DFT results

TaNbWSi6 (010) (Fmm2) (8.0 Å film) was studied in r2SCAN+D3(BJ)-ATM (remark: doubtful), where its N(E) within ~0.2 eV of EF equals 0.460 states/eV per atom.
Within vdW-DF-cx, a Ru-on-Mg substitution (Ru_Mg) in MgO2 (magnesium dioxide) (Pa-3) (1 in 8) (remark: doubtful) is found to have a calculated largest eigenvalue gap in the neighborhood of the Fermi level of 0.713 eV. Measurements on MgO2 (Pa-3) find an optical gap of 4.41 eV (nanostructure, UV-Vis absorption).
Within SevenNet-0 (machine-learned potential), Hf4Zr2MnZn5 (Cm) is found to have a ΔEf of -0.22 eV atom⁻¹.
A two-dimensional structure of Tl2O (dithallium oxide) (R-3m) (2 layers) was studied in rev-vdW-DF2, where its average electron effective mass equals 0.15 m0.